First-principles data

Compound & Space group & Case & Theory & Result & expt. \\
\hline
PaSc$_{2}$Fe & Cmcm & (023) facet, spin polarization neglected & r2SCAN & work function 3.6 eV & - \\
Cu3Si & P63/mmc & - & r2SCAN & ratio of the second-greatest to the greatest of the three principal plasma energies 0.92; share of sunlight that a flat surface absorbs 31 %; transmittance of daylight through a film 10 nm thick 27 %; plasmonic quality −ε1/ε2 at 633 nm 0.00; reflectance at 633 nm 41 %; contrast of the reflectance between polarisations at 633 nm 17 points & - \\
MnAl$_{4}$ & I4/m & - & r2SCAN, with a core hole & mean Al 2p3/2 binding energy with a core hole 72.45 eV; range of the Al 2p3/2 binding energies over the sites 0.00 eV & - \\
CaSc$_{2}$Te$_{4}$ & C2/m & temperature: 300, bands: hse06, carriers: holes, doping: 19 & strained cells' levels (r2SCAN, without spin-orbit coupling) & holes' deformation potential 2.3 eV & - \\
Lu2CdO4 & Pnma & - & r2SCAN & bulk modulus 86 GPa & - \\
USn3 & Pm-3m & - & r2SCAN & bulk modulus 65 GPa & - \\
Sc3V2Si3 & P63/mcm & - & r2SCAN & largest atomic moment 1.44 μB; magnetisation 0.00 T; size of the spin polarisation at Fermi level 0.00 %; lead of parallel spins over the best other order -79 meV per magnetic atom & - \\
Ag2BeSiTe4 & I-4 & - & AMSET without the carriers' screening of phonons (r2SCAN's bands fitted to HSE06's, with spin-orbit coupling) & share of polar phonons in the pure crystal's scattering of holes at 600 K 92 %; ratio of the best axis's peak power factor with holes at 600 K by AMSET to the worst axis's at that doping 1.3; peak power factor with holes at 600 K by AMSET along the best axis 20.8 μW/(cm K²); conductivity with 10¹⁹ holes per cm³ at 600 K by AMSET 82 S/cm; mobility with 10¹⁹ holes per cm³ at 600 K by AMSET 51 cm²/(V s) & - \\
Ga$_{5}$As$_{3}$Te$_{3}$ & Cm & (512) facet & r2SCAN+rVV10 & surface energy 0.7 J/m2 & - \\
AcFeO$_{3}$ & Pm$\bar{3}$m & - & r2SCAN+U & density 8.71 g/cm³; energy above competing phases 11 meV/atom & - \\
Ca$_{3}$Ac$_{2}$Si$_{4}$ & P2$_{1}$/c & - & r2SCAN & magnetic moment 0.0 μB/atom & - \\
ScNi2Al & Fm-3m & wavelength: 633, thickness: 10 & PBEsol & least plasma energy over polarisations 5.37 eV; ratio of the second-greatest to the greatest of the three principal plasma energies 1; reflectance at 633 nm 41 %; plasmonic quality −ε1/ε2 at 633 nm 0.00; lightness L* 71; redness a* -1 & - \\
Mg$_{3}$TaIr$_{4}$ & P4/mmm & - & r2SCAN & bulk modulus 193 GPa & - \\
Hf$_{4}$BN$_{3}$ & R$\bar{3}$m & - & r2SCAN & volume 12 Å³/atom & - \\
CdSc$_{8}$S$_{4}$ & I4/m & - & r2SCAN with the coupling to phonons & Sommerfeld coefficient γ in r2SCAN, with any correction for spin-orbit coupling 32.66 mJ/(mol K²) & - \\
CaPbTeO$_{6}$ & P312 & - & DD-RSH-CAM with spin-orbit coupling & computed excess of the least direct gap over the band gap by DD-RSH-CAM 0.18 eV & - \\
Pr$_{3}$GaTe$_{2}$ & C2/m & temperature: 300 & r2SCAN+rVV10 & share of the heat-carrying phonons' scattering that is by four-phonon collisions at 300 K by the Boltzmann equation in r2SCAN 10.0 %; free path beyond which half of the heat is carried at 300 K by the Boltzmann equation in r2SCAN 44.7 nm & - \\
calcium indate (CaIn$_{2}$O$_{4}$) & Fd$\bar{3}$m & - & r2SCAN+U & bulk modulus 136 GPa & - \\
SrCaZn3 & Cmcm & - & r2SCAN+rVV10 & formation energy -0.2 eV/atom & - \\
La$_{3}$MnFeS$_{7}$ & P6$_{3}$ & (10$\bar{1}$0) facet & r2SCAN & ionization potential 4.8 eV & - \\
B20 rhodium silicide & - & - & r2SCAN & formation energy -0.8 eV/atom & formation enthalpy = -122.17 kJ/mol \\
PrAsO4 & I41/a & - & Boltzmann equation in r2SCAN & share of the lattice thermal conductivity that is tunnelling between modes at 300 K by the Boltzmann equation in r2SCAN 2.84 %; ratio of the best direction's lattice thermal conductivity to the worst's at 300 K by the Boltzmann equation in r2SCAN 1.37; lattice thermal conductivity in its worst direction at 300 K by the Boltzmann equation in r2SCAN 6.63 W/(m K); mean width of the phonons, as a share of their frequency, at 300 K by the Boltzmann equation in r2SCAN 1.19 %; mean lattice thermal conductivity at 300 K by the Boltzmann equation in r2SCAN 8.28 W/(m K); mean lattice thermal conductivity in r2SCAN at 300 K in grains of 20 nm 3.38 W/(m K) & - \\
TlV$_{3}$O$_{9}$ & C2/c & - & r2SCAN & electronic permittivity by r2SCAN 3.85 & - \\
Zn$_{3}$MoN$_{4}$ & Pmn2$_{1}$ & - & r2SCAN+D4 & volume 12 Å³/atom & volume = 12.33 Å³/atom (295 K, diffraction) \\